DFT results

Within DFT-r2SCAN, ilmenite-type CdGeO3 is found to have a volume of 11.3 Å^3/atom. In experiments on CdGeO3 (C2/c), the volume is 13.41 Å³/atom (diffraction).

Within HSEsol, ordered CdSe0.25S0.75 (Pmn2_1, #31) is found to have a volume of 25.4 Å^3/atom.

WSeS (P-3m1, #164) was studied in r²SCAN+rVV10, where its volume equals 19.6 Å^3/atom.

Within r²SCAN+rVV10, claudetite II (As2O3) (P21/c) is found to have a volume of 16.0 Å^3/atom. Experiment gives it a volume of 15.30 Å³/atom (diffraction).